DFT results

In experiments on undoped CeO2 (fluorite, Fm-3m), the band gap is 3.25 eV (powder, diffuse reflectance). When neutral Va_Ce in fluorite CeO2 (48-atom simulation cell) is calculated with HSE06, the computed maximum bandgap in the neighbourhood of the Fermi energy is 1.892 eV, the computed HOMO-LUMO gap is 0.403 eV, the net μ_spin per cell is 4 Bohr magnetons and the largest local spin magnetic moment μ_spin is 0.478 Bohr magnetons.